Calculated properties

BF2 [P21/c], at 1 GPa | rVV10 (remark: without LO-TO splitting) | highest phonon wavenumber at q = 0 (without LO–TO splitting): 1366 1/cm
PdV2O6 [P-1, no. 2], on the lattice of CuV2O6 | MACE-MPA-0 (machine-learned potential) (remark: without LO-TO splitting) | highest phonon wavenumber at q = 0 (without LO–TO splitting): 870 1/cm
Sr8Co3Ru [Pm-3m], on the lattice of Sr8RuIr3 | PBEsol (remark: without LO-TO splitting) | highest phonon wavenumber at q = 0 (without LO–TO splitting): 139 1/cm
CdGaAsS [R3m, no. 160] | WC (remark: without LO-TO splitting) | highest phonon wavenumber at q = 0 (without LO–TO splitting): 310 1/cm
CaRuAl2 [P4/mmm] | PBEsol (remark: without LO-TO splitting) | highest phonon wavenumber at q = 0 (without LO–TO splitting): 383 1/cm
NbAu [P4/nmm, no. 129] | optB88-vdW (remark: without LO-TO splitting) | highest phonon wavenumber at q = 0 (without LO–TO splitting): 231 1/cm
LiTiRhSn [F-43m, no. 216] | PET-OMAD-S+D3(BJ) (machine-learned potential) (remark: without LO-TO splitting) | highest phonon wavenumber at q = 0 (without LO–TO splitting): 426 1/cm
AuSbAs [P3m1, no. 156] | r2SCAN (remark: without LO-TO splitting) | highest phonon wavenumber at q = 0 (without LO–TO splitting): 131 1/cm
InAl3AsBi3 [Amm2, no. 38] | PET-MAD-S 1.6 (machine-learned potential) (remark: without LO-TO splitting) | highest phonon wavenumber at q = 0 (without LO–TO splitting): 321 1/cm
Cs3AgMoWO8 [P3m1, no. 156], on the lattice of Cs3NaMoWO8 | PET-OMat-S (machine-learned potential) (remark: without LO-TO splitting) | highest phonon wavenumber at q = 0 (without LO–TO splitting): 873 1/cm
LaLiBi2 [P4/nmm, no. 129] | r2SCAN (remark: without LO-TO splitting) | highest phonon wavenumber at q = 0 (without LO–TO splitting): 337 1/cm
Mn2F3I [Cm, no. 8] | r²SCAN+D3(BJ) (remark: not the ground state; without LO-TO splitting) | highest phonon wavenumber at q = 0 (without LO–TO splitting): 480 1/cm
rock-salt BaO [Fm-3m], +2.4% biaxial strain in the (001) plane | LDA (remark: without LO-TO splitting) | highest phonon wavenumber at q = 0 (without LO–TO splitting): 163 1/cm [experimental value: unstrained BaO (Fm-3m): highest zone-centre phonon = 146 cm⁻¹ (infrared TO mode)]
HfBe2 [P6/mmm, no. 191] | HSE06 (remark: without LO-TO splitting) | highest phonon wavenumber at q = 0 (without LO–TO splitting): 618 1/cm
HfTiSe2Te2 [P-3m1, no. 164] | HSE06+D3(BJ) (remark: without LO-TO splitting) | highest phonon wavenumber at q = 0 (without LO–TO splitting): 310 1/cm
PbZn5S4Te2 [Cm] | r2SCAN (remark: without LO-TO splitting) | highest phonon wavenumber at q = 0 (without LO–TO splitting): 325 1/cm
In4GaPAs4 [Imm2, no. 44], -0.8% uniaxial strain along [010] | r2SCAN (remark: without LO-TO splitting) | highest phonon wavenumber at q = 0 (without LO–TO splitting): 320 1/cm
PdGeS4 [P2/m, no. 10], at 8 GPa | optPBE-vdW (remark: without LO-TO splitting) | highest phonon wavenumber at q = 0 (without LO–TO splitting): 353 1/cm
KGeO6I [P312, no. 149] | PBEsol0 (remark: without LO-TO splitting) | highest phonon wavenumber at q = 0 (without LO–TO splitting): 754 1/cm
MnNi2Al3 [P4/mmm] | PBEsol (remark: without LO-TO splitting) | highest phonon wavenumber at q = 0 (without LO–TO splitting): 359 1/cm
Ga4AlN2As3 [R3m] | PET-MAD-S 1.6 (machine-learned potential) (remark: without LO-TO splitting) | highest phonon wavenumber at q = 0 (without LO–TO splitting): 704 1/cm
Ca2PtAuP2 [P-6m2, no. 187] | r2SCAN (remark: without LO-TO splitting) | highest phonon wavenumber at q = 0 (without LO–TO splitting): 306 1/cm
double perovskite Ba2YSbO6 [Fm-3m] | PET-OMAD-S (machine-learned potential) (remark: without LO-TO splitting) | highest phonon wavenumber at q = 0 (without LO–TO splitting): 732 1/cm
YHfSbO6 [P312] | PBEsol (remark: without LO-TO splitting) | highest phonon wavenumber at q = 0 (without LO–TO splitting): 656 1/cm